Computed values

crystal & symmetry & case & experimental value & method & remark & result \\
\hline
ordered Ge$_{0.5}$Si$_{2.5}$N$_4$ & I$\bar{4}$ & (100) in-plane biaxial strain of +4.5%, no out-of-plane cell relaxation & - & PBEsol & without LO-TO splitting & highest-frequency Γ mode without LO–TO splitting 838 1/cm \\
Co2Ni2GeSi3 & Pm & on the lattice of Ir2Ni2GeSi3 & - & PBEsol & - & mean nearest-neighbour distance 2.346 Å; average of the 10 shortest interatomic distances from the Co site 2.569 Å \\
GaBN$_2$ & R3m & pressure: 5 GPa & - & PBEsol & - & electron effective mass 0.43 mₑ \\
Fe$_2$Co$_7$Ni & P3m1 & - & - & SevenNet-l3i5 (machine-learned potential) & - & E$_{form}$ 0.03 eV per atom \\
La$_2$CuS$_4$ & I4/mmm & - & La2CuS4 (P21/c): volume = 21.90 Å³/atom (diffraction) & PBEsol & - & mean atomic volume 21.0 Å³/atom \\
cubic CsGeI$_3$ & - & - & CsGeI3 (R3m): volume = 42.79 Å³/atom (293 K, diffraction) & AM05 & - & mean atomic volume 41.0 Å³/atom \\
ordered Sn$_{0.5}$Ge$_{0.125}$Si$_{0.375}$ & R3m & biaxially strained by +0.5% in the (0001) plane & - & PBE & - & near-Fermi-level density of states (DOS, window half-width ≈ 0.2 eV) 0.151 states/eV per atom \\
ordered BaHf$_{0.5}$Zr$_{0.25}$Ti$_{0.25}$O$_3$ & I4mm & - & - & PBE & - & mean atomic volume 14.5 Å³/atom \\